First-principles data

## rhombohedral ordered Ga0.5Al1.5O3 (R3), Hg at the Al position (site 3 of 3), 1 in 12
revPBE+D3(BJ) results
cell spin magnetic moment: 1 Bohr magnetons
largest local magnetic moment (spin contribution): 0.176 Bohr magnetons

## trigonal GeSi3Sn2(11-20) surface (P3m1), 4.1 Å film, hydrogen-capped
PBEsol results
VBM depth below vacuum: 4.98 eV

## orthorhombic ordered Zr0.5Ti0.5Si2 (Pmmn)
r²SCAN results
DOS within ~0.4 eV of E_F: 0.234 states/eV per atom

## monoclinic HfN6NbTi2Zr2 (Pm), Sn at the Zr position (site 1 of 2), 1 in 4
PBE results
remark: doubtful: it includes the strain energy of another functional's geometry
ΔE_sub: 6.21 eV

## rhombohedral ordered Ge0.9Si0.1 (R3m), neutral Cu in an interstitial position, 40-atom cell, Si-rich
PET-OMAD-S (machine-learned potential) results
formation energy E_f: 1.38 eV

## tetragonal ordered Ga0.5Al0.5Sb (P-4m2), Zn at the Ga position, 1 in 8
PBE results
ΔE_sub: 0.38 eV

## tetragonal K2MnO7V2 (P-421m), Zr at the vanadium position, 1 in 4
LAK results
theoretical highest occupied to lowest unoccupied eigenvalue gap: 0.354 eV

## alpha-GeS, two-dimensional crystal, 4 layers
vdW-DF-cx results
VBM depth below vacuum: 4.98 eV
measured: GeS (orthorhombic layered, Pnma): ionisation energy = 5.74 eV (XPS)